Calculated properties

Crystal & Space group & Case & Method & Remark & Result & lab value \\
\hline
Ag2ZnSiS4 & I-4 & - & HSE & - & theoretical E$_{gap}$ 2.78 eV & Ag2ZnSiS4 (Pc): optical gap = 3.28 eV \\
rhombohedral W$_2$GaC & R3m, No. 160 & biaxial ε$_∥$ = -1.2%, (0001) plane & GGA-PBEsol & - & volume 12.8 A^3/atom & - \\
monoclinic InAl$_6$Sb$_3$As$_4$ & C2/m, No. 12 & pressure: 8 GPa & OFR2 & - & volume 19.1 A^3/atom & - \\
MgCuAl & Imma & at 15 GPa & optB88-vdW & - & density of states within about 0.2 eV of the Fermi energy 0.205 states/eV per atom & - \\
hexagonal Mo$_2$BGa & P6$_3$/mmc, No. 194 & - & rev-vdW-DF2 & doubtful: it includes the strain energy of another functional's geometry & heat of formation -0.25 eV per atom & - \\
cubic Si$_4$GeC$_3$ & P$\bar{4}$3m, No. 215 & - & PET-OMat-S (machine-learned potential) & - & ΔH$_{mix}$ relative to SiC (F$\bar{4}$3m) and SiGe (F$\bar{4}$3m) 379.9 meV atom⁻¹ & - \\
In3AlN4 & P-43m & - & PET-OMat-S+D3(BJ) (machine-learned potential) & - & heat of formation -0.38 eV per atom & - \\
monoclinic Mg$_4$ZnCdSe$_6$ & C2/m, No. 12 & - & MACE-MPA-0 (machine-learned potential) & - & heat of formation -0.96 eV per atom & - \\
B1 silver(I) chloride & - & - & RS-DDH & - & theoretical E$_{gap}$ 2.88 eV & band gap = 3.0 eV \\
trigonal HfSSe & P3m1, No. 156 & biaxial ε$_∥$ = -1.5%, (0001) plane & evGW@r²SCAN & - & theoretical minimum direct energy gap 2.908 eV & - \\
tetragonal CuGaS$_2$ (copper gallium disulfide) & I$\bar{4}$2d, No. 122 & lattice parameters set to CuInS$_2$ values & LDA & - & theoretical E$_{gap}$ 0.19 eV & unstrained CuGaS2 (chalcopyrite, I-42d): band gap = 2.4 eV \\
trigonal SrAl$_2$C$_2$ & P$\bar{3}$m1, No. 164 & - & GGA-PBEsol & - & bulk modulus 122 GPa & - \\
MnIn & P6/mmm & - & HISS & - & volume 23.4 A^3/atom & - \\
orthorhombic Cu$_2$HgZrSe$_2$Te$_2$ & Fmm2, No. 42 & biaxial ε$_∥$ = -1%, (100) plane & r²SCAN+D3(BJ) & - & volume 26.5 A^3/atom & - \\
tetragonal Ca$_2$AuAl$_7$ & P$\bar{4}$m2, No. 115 & - & MACE-MPA-0 (machine-learned potential) & - & lowest zone-center optical phonon frequency (negative if imaginary) 50.11 cm-1 & - \\
trigonal ordered ZrS$_{1.5}$Te$_{0.5}$ & P3m1, No. 156 & - & rVV10 & without LO-TO splitting & highest-frequency Γ mode without LO–TO splitting 314 cm-1 & - \\
tetragonal Sc$_2$FeCuCo$_4$C$_2$ & I4/mmm, No. 139 & - & r²SCAN & doubtful: the cell and its end members may not have kept one structure & ΔH$_{mix}$ relative to ScFeCo$_2$C (P4/mmm) and ScCuCo$_2$C (P4/mmm) 16.39 meV atom⁻¹ & - \\
Mg3HgS4 & P-43m & - & r²SCAN & - & volume 23.4 A^3/atom & - \\
rhombohedral Zr$_2$CSn & R$\bar{3}$m, No. 166 & - & HSE & - & heat of formation -0.87 eV per atom & - \\
Cd4SeTe3 & P-4m2 & - & Stillinger-Weber (force field) & - & volume 32.3 A^3/atom & - \\
hexagonal La$_3$AuAl$_3$Si$_2$ & P$\bar{6}$2m, No. 189 & - & HSE03 & - & volume 22.6 A^3/atom & - \\
tetragonal Li$_2$PbGeTe$_4$ & I$\bar{4}$2m, No. 121 & - & rev-vdW-DF2 & - & theoretical minimum direct energy gap 0.452 eV & - \\
Ga4BAs3Sb2 & Cm & - & GGA-PBEsol & - & bulk modulus 70 GPa & - \\
cubic LiZrRhSn & F$\bar{4}$3m, No. 216 & - & PET-MAD-S 1.6 (machine-learned potential) & - & volume 16.8 A^3/atom & - \\